Calculated properties

crystal, symmetry, system, method, average volume per atom [Å^3/atom], lab value
naquite (FeSi), -, -2% uniaxial strain parallel to [001], DFT-PBE, 10.9, -
La3ScO6, "Cm, No. 8", -, r2SCAN+rVV10, 15.6, -
4H diamond (C), "P63/mmc, No. 194", -, DFT-PBEsol, 5.6, "C (Fd-3m): volume 5.67 Å³/atom (313 K, diffraction)"
CuGaW2O8, P2, -4.5% biaxial strain in the (001) plane, MACE-MPA-0 (machine-learned potential), 10.9, -
Na3ScF6, "P21/c, No. 14", (001) plane strained biaxially by +1%, DFT-PBEsol, 13.3, unstrained Na3ScF6 (P21/c): volume 13.20 Å³/atom (diffraction)
TaSiC2, "P3m1, No. 156", -, DFT-PBEsol, 12.2, -
RuRh, P-6m2, -, SCAN, 13.6, -
Sc2O3, "R-3, No. 148", -, rigid-ion Morse (force field), 12.4, Sc2O3 (Ia-3): volume 11.92 Å³/atom (diffraction)
galena (PbS), "Fm-3m, No. 225", (001) plane strained biaxially by +1%, DFT-PBE, 27.6, "unstrained PbS (Fm-3m): volume 25.91 Å³/atom (150 K, diffraction)"
Y6AlGaN8, "C2/m, No. 12", -, PET-OMAD-S (machine-learned potential), 12.9, -
LiAgIn2, F-43m, -, DFT-PBEsol, 19.7, -
GeSb2Te4, R3m, -, rev-vdW-DF2, 32.3, -